{"formula": "K₂MgH₄", "sg": "I4/mmm", "xc": "r²SCAN", "volume per atom [Å3/atom]": 15.5, "experiment": "volume 15.82 Å³/atom (diffraction)"}
{"formula": "Na₃Cu₈Se₈", "sg": "R-3m", "xc": "r2SCAN+rVV10", "density [g/cm³]": 5.52, "energy relative to competing phases [meV atom⁻¹]": 6, "cohesive energy [eV per atom]": 3.52, "DOS at the Fermi level [per eV per atom]": 0.50}
{"formula": "monoclinic cadmium(II) hydroxide", "xc": "r2SCAN+D4", "density [g/cm³]": 4.94, "energy relative to competing phases [meV atom⁻¹]": -27, "experiment": "density 4.81 g/cm³ (γ, monoclinic Im, powder, directly measured density, not X-ray)"}
{"formula": "CaAlSi", "sg": "Pnma", "xc": "r²SCAN", "density [g/cm³]": 2.42, "energy relative to competing phases [meV atom⁻¹]": 48, "cohesive energy [eV per atom]": 3.84, "DOS at the Fermi level [per eV per atom]": 0.27}
{"formula": "Sr₃P₄", "sg": "Fdd2", "xc": "r²SCAN", "ε_elec from r2SCAN": 8.25}
{"formula": "Ra₆Sb₂Se₃", "sg": "C2/m", "xc": "r²SCAN", "density [g/cm³]": 5.68, "energy relative to competing phases [meV atom⁻¹]": 93, "cohesive energy [eV per atom]": 3.61}
{"formula": "SnS₂ (tin(IV) sulfide)", "sg": "Fd-3m", "xc": "r²SCAN", "formation energy per atom [eV per atom]": -0.49, "experiment": "SnS2 (berndtite, P-3m1): formation enthalpy -40 kcal/mol"}
{"formula": "RaTiS₃", "sg": "Cmc2₁", "xc": "PBEsol, harmonic", "softest optical mode frequency at q = 0 in GGA-PBEsol (negative if unstable) [cm^-1]": 2, "GGA-PBEsol frequency of the top Gamma-point phonon excluding the LO shift [cm^-1]": 437, "minimum phonon wavenumber over wave vectors that double the unit cell (DFT-PBEsol, negative when imaginary) [cm^-1]": 24, "PBEsol minimum phonon frequency ω_min (negative if imaginary, otherwise set to 0) [cm^-1]": 0, "highest phonon frequency calculated with PBEsol [cm^-1]": 437, "average phonon wavenumber in GGA-PBEsol [cm^-1]": 185}
{"formula": "BaSr₂MgSi₂O₈", "sg": "P-3m1", "xc": "HSE06", "volume per atom [Å3/atom]": 13.1}
{"formula": "RbBe2(BO3)F2", "sg": "R-3c", "xc": "DD-r2SCANH with spin-orbit coupling", "minimum direct energy gap less the fundamental gap with the dielectric-dependent hybrid DD-r²SCANH [eV]": 0.00}
{"formula": "K₃Bi₂O₂F₅", "sg": "Cmcm", "case": "nonmagnetic calculation", "xc": "r²SCAN", "volume per atom [Å3/atom]": 16.9}
{"formula": "Ba₂MnCd₂As₂O₂", "sg": "I4/mmm", "xc": "r²SCAN", "formation energy per atom [eV per atom]": -1.51}
{"formula": "SrCaPd", "sg": "R3m", "xc": "r²SCAN", "volume per atom [Å3/atom]": 35.3}
{"formula": "Sr2Ru3O10", "sg": "C2/m", "case": "no spin", "xc": "PBE", "volume per atom [Å3/atom]": 13.2}
{"formula": "Ag₃P₂O₇", "sg": "Cmm2", "xc": "r²SCAN", "total magnetic moment per atom [μB per atom]": 0.00}
{"formula": "OsB₃", "sg": "P-6m2", "xc": "r²SCAN", "B0 [GPa]": 329}